How well do first-principles methods describe Li8N2Te (I41md)?

Lattice constant a: calculated: r2SCAN 7.167 Å | experiment: 7.217 Å (powder, X-ray and neutron diffraction); 7.214 Å (293 K, powder X-ray diffraction)
Lattice constant c: calculated: r2SCAN 10.19 Å | experiment: 10.287 Å (293 K, powder X-ray diffraction); 10.284 Å (powder, X-ray and neutron diffraction); 9.969 Å (tetragonal)